Computed values

formula & space group & system & measured & method & result \\
\hline
BeP2O6 & I212121 & - & - & PBE & heat of formation -2.21 eV per atom \\
dimanganese phosphide & P4/nmm, No. 129 & - & - & r²SCAN & magnetization M 0.00 μB/atom \\
Sc5ZnGa2 & R-3m, No. 166 & - & - & r²SCAN & magnetization M 0.32 μB/atom \\
La3CO2I3 & P-1, No. 2 & - & - & HSE06 & theoretical smallest direct gap 1.68 eV \\
W2O3Cl4 & Pnnm, No. 58 & - & - & r2SCAN+rVV10 & heat of formation -1.66 eV per atom \\
BaNi2TeO8 & C2/m & no spin & - & r2SCAN+U & ρ 5.05 g/cm^3; DOS at EF 0.171 per eV per atom \\
LiMn3O4 & Immm, No. 71 & - & - & r2SCAN+U & mean atomic volume 10.1 A^3/atom \\
bismuth oxide & Pbcn, No. 60 & - & Bi2O3 (P-421c): volume = 16.91 Å³/atom (diffraction) & PBEsol & mean atomic volume 17.2 A^3/atom \\
MoHg2P2S2 & P3m1, No. 156 & - & - & r2SCAN+rVV10 & bulk modulus 42 GPa \\
CsTlCd3Te4 & Ima2, No. 46 & - & - & r2SCAN+rVV10 & magnetization M 0.00 μB/atom \\
HfSbNS & P2_1/m, No. 11 & - & - & PBE & magnetization M 0.00 μB/atom \\
ZnInSnN3 & Cc & - & - & r²SCAN & magnetization M 0.00 μB/atom \\
CaScNi3Si4 & Amm2 & - & - & r²SCAN & magnetization M 0.00 μB/atom \\
Eu2IrPtSn4 & Amm2 & - & - & r²SCAN & theoretical energy gap 0.00 eV \\
Li2Fe3O5 & P1, No. 1 & - & - & PBE+U & heat of formation -1.79 eV per atom \\
CaLuAlO4 & I4mm, No. 107 & - & - & r²SCAN & heat of formation -3.46 eV per atom \\
CeCo4Ga & P-6m2, No. 187 & - & CeCo4Ga (alloy, P6/mmm): saturation moment per atom = 0.3667 μB (4 K, magnetisation to 9 T) & r²SCAN & maximum atomic magnetic moment μ_max 1.66 μ_B; μ0M 0.62 T; Fermi-level spin polarization magnitude 28 % \\
La2Au2Sn & P4/mbm, No. 127 & - & - & PBE & mean atomic volume 27.1 A^3/atom \\
calcium hexafluorosilicate & R-3, No. 148 & - & - & r²SCAN & mean atomic volume 13.5 A^3/atom \\
BiMnO3 & Pc & - & BiMnO3 (monoclinic distorted perovskite, C2/c): band gap = 0.9 eV (powder, soft X-ray emission and absorption) & r2SCAN+U+rVV10 & theoretical energy gap 0.00 eV \\
Rb2AuRhCl6 & Fm-3m, No. 225 & - & - & HSEsol & heat of formation -1.21 eV per atom \\
GaTeCl & Pnnm, No. 58 & - & - & r2SCAN+D4 & magnetization M 0.00 μB/atom \\
K2MnS2 & Ibam, No. 72 & - & volume = 27.06 Å³/atom (diffraction) & PBE & mean atomic volume 26.8 A^3/atom \\
ThCoGa & P-62m & no spin & - & r²SCAN & heat of formation -0.44 eV per atom \\
bismuth oxyfluoride & R-3m, No. 166 & - & - & r2SCAN+D4 & magnetization M 0.00 μB/atom \\
VMnPd2 & I4/mmm & - & - & r²SCAN & magnetization M 0.00 μB/atom \\
La4O5Te & I-4, No. 82 & - & - & r²SCAN & mean atomic volume 20.0 A^3/atom \\
RbSbAs & C2/m & - & - & r2SCAN+rVV10 & magnetization M 0.00 μB/atom \\
Pd5PbTe2 & I4/mmm, No. 139 & - & - & r²SCAN & bulk modulus 35 GPa \\
V2Si & Pnma, No. 62 & - & - & r²SCAN & bulk modulus 199 GPa \\
WIBr2 & Cc, No. 9 & - & - & r2SCAN+U & maximal altermagnetic spin-splitting energy 0.16 eV; average altermagnetic (AM) splitting of opposite-spin bands 0.030 eV; energy of the lowest non-altermagnetic order relative to the lowest altermagnetic order 8.0 meV per magnetic atom \\
RbAl(SeO4)2 & P-1, No. 2 & - & - & DD-r2SCANH with spin-orbit coupling & theoretical energy gap 8.39 eV \\